Na<sub>4</sub>Pd<sub>2</sub>O (P4/nmm) by PBEsol, harmonic -> lowest zone-centre optic phonon wavenumber calculated with PBEsol (negative when imaginary) 43 1/cm, ω<sub>max</sub>(Γ) (PBEsol, no NAC) 359 1/cm, PBEsol frequency of the softest cell-doubling mode (negative values denote imaginary modes) 20 1/cm, PBEsol frequency of the most unstable phonon mode (negative, or 0 if no mode is unstable) 0 1/cm, ω<sub>max</sub> (PBEsol phonons) 359 1/cm, PBEsol mean phonon frequency ⟨ω⟩ 174 1/cm
Li<sub>5</sub>Sr<sub>2</sub>Mg<sub>2</sub>O<sub>2</sub>F<sub>9</sub> (P4mm) by PBEsol, harmonic -> lowest zone-centre optic phonon wavenumber calculated with PBEsol (negative when imaginary) 21 1/cm, ω<sub>max</sub>(Γ) (PBEsol, no NAC) 650 1/cm, PBEsol frequency of the softest cell-doubling mode (negative values denote imaginary modes) 10 1/cm, PBEsol frequency of the most unstable phonon mode (negative, or 0 if no mode is unstable) 0 1/cm, ω<sub>max</sub> (PBEsol phonons) 728 1/cm, PBEsol mean phonon frequency ⟨ω⟩ 296 1/cm
YVO4 (I41/amd), element: V by PBEsol, harmonic -> lowest zone-centre optic phonon wavenumber calculated with PBEsol (negative when imaginary) 89 1/cm, ω<sub>max</sub>(Γ) (PBEsol, no NAC) 900 1/cm, PBEsol frequency of the softest cell-doubling mode (negative values denote imaginary modes) 59 1/cm, PBEsol frequency of the most unstable phonon mode (negative, or 0 if no mode is unstable) 0 1/cm, ω<sub>max</sub> (PBEsol phonons) 956 1/cm, PBEsol mean phonon frequency ⟨ω⟩ 384 1/cm; vs observed: highest zone-centre phonon = 891 cm⁻¹ (powder, FT-Raman)
ScCo<sub>2</sub>B<sub>2</sub> (I4/mmm) by PBEsol, harmonic -> lowest zone-centre optic phonon wavenumber calculated with PBEsol (negative when imaginary) 236 1/cm, ω<sub>max</sub>(Γ) (PBEsol, no NAC) 593 1/cm, PBEsol frequency of the softest cell-doubling mode (negative values denote imaginary modes) 147 1/cm, PBEsol frequency of the most unstable phonon mode (negative, or 0 if no mode is unstable) 0 1/cm, ω<sub>max</sub> (PBEsol phonons) 595 1/cm, PBEsol mean phonon frequency ⟨ω⟩ 360 1/cm